1. cubic SrZrO₃ (space group Pm3̄m, #221): GW (G0W0 from PBE) calculated Eg 4.88 eV
2. orthorhombic Ta₂O₅ (space group Cmmm, #65), -2.4% [001] uniaxial strain: HSE06@PBE calculated Eg 4.01 eV; vs expt.: unstrained Ta2O5 (phase not stated): band gap = 3.9 eV
3. Ga4NAs3 (space group I-42m): PBE cell volume per atom 20.1 A^3/atom
4. orthorhombic TaNbO₅ (space group Pmn2₁, #31): r²SCAN calculated direct band gap 3.238 eV
5. Sn2GeSi3N8 (space group C2), +1.6% biaxial strain in the (001) plane: PBE cell volume per atom 12.0 A^3/atom
6. bct Si (space group I4/mmm, #139): PW91 Voigt–Reuss–Hill shear modulus 47.11 GPa, Young's modulus (Voigt–Reuss–Hill average) 118.5 GPa, C11 139.8 GPa, C12 54.38 GPa, C13 40.97 GPa; vs expt.: Si (Fd-3m): shear modulus = 68.1 GPa (Voigt average of single-crystal constants); Si (phase not stated): Young's modulus = 160 GPa (membrane material)
7. tetragonal Fe₃Co₂Ni (space group P4/mmm, #123), shear strain of +5.4% between the [100] and [001] directions: EAM (force field) strain energy per atom 12.54 meV atom⁻¹, shear stress σs 6.513 GPa
8. orthorhombic ScInAlN₃ (space group Imm2, #44), +0.8% [001] uniaxial strain: PBEsol cell volume per atom 10.8 A^3/atom
9. PbGe3Si2N8 (space group C2): HSE06@PBE calculated Eg 2.65 eV
10. hexagonal NiBNP (space group P6̄m2, #187), +1.2% (0001) biaxial strain: rev-vdW-DF2 cell volume per atom 13.8 A^3/atom
11. GePbCSn (space group Pmm2): r²SCAN cell volume per atom 23.5 A^3/atom
12. orthorhombic MoRe₃ (space group Pmm2, #25): PBEsol electronic density of states near the Fermi level (within about 0.2 eV) 1.036 states/eV per atom, average band velocity magnitude at EF 4.098 10⁵ m/s, Voigt–Reuss–Hill shear modulus 123.0 GPa, Young's modulus (Voigt–Reuss–Hill average) 331.5 GPa, Poisson's ratio νH in the Hill approximation 0.347, polycrystalline longitudinal sound velocity 5.351 km/s
13. orthorhombic EuZnCl₄ (space group Pnna, #52): PBE+U cell volume per atom 26.9 A^3/atom
14. TiSi2O6 (space group C222), -1.5% biaxial strain in the (001) plane: PBE hole effective mass (harmonic mean over directions) 1.945 m0
15. O3-type NaVS₂: PBE (remark: not the ground state) net magnetization 0.50 μB per atom
16. hexagonal Nb₂MoN₃ (space group P6̄m2, #187), with the lattice vectors of W₂MoN₃: PBE electronic density of states near the Fermi level (within about 0.2 eV) 0.358 states/eV per atom
17. GeSi3O8 (space group P2/m), +2% uniaxial strain along [100]: rigid-ion Morse (force field) strain energy per atom 3.679 meV atom⁻¹, uniaxial tensile stress (negative in compression) 6.712 GPa
18. cubic Cu₂AuAl (space group Fm3̄m, #225), 5 GPa: PBE electronic density of states near the Fermi level (within about 0.2 eV) 0.261 states/eV per atom, average band velocity magnitude at EF 12.41 10⁵ m/s
19. rhombohedral CoAg (space group R3̄m, #166): PBE cell volume per atom 14.6 A^3/atom
20. rhombohedral GaBO₃ (space group R3̄c, #167), with the lattice vectors of AlBO₃: PBEsol electron band mass 0.60 m0
21. rock-salt ZrN (space group Fm-3m): LDA+SOC electronic density of states near the Fermi level (within about 0.2 eV) 0.330 states/eV per atom, average band velocity magnitude at EF 10.23 10⁵ m/s
22. tetragonal KNbO₃ (space group P4mm, #99), -2.4% (001) biaxial strain: PBE+D3(BJ) (remark: doubtful: it relaxed to a cell whose proportions differ from the given one's by over 8%; without LO-TO splitting) maximum zone-center phonon frequency (no LO-TO splitting) 696 cm-1; vs expt.: unstrained KNbO3 (orthorhombic perovskite, Amm2): highest zone-centre phonon = 600 cm⁻¹ (ceramic, 300 K, Raman)
23. trigonal C₃Si (space group P3m1, #156): PBEsol static dielectric constant 8.9
24. tetragonal Ba₂BiNbO₆ (space group P4/mmm, #123): MACE-MPA-0 (machine-learned potential) (remark: without LO-TO splitting) maximum zone-center phonon frequency (no LO-TO splitting) 672 cm-1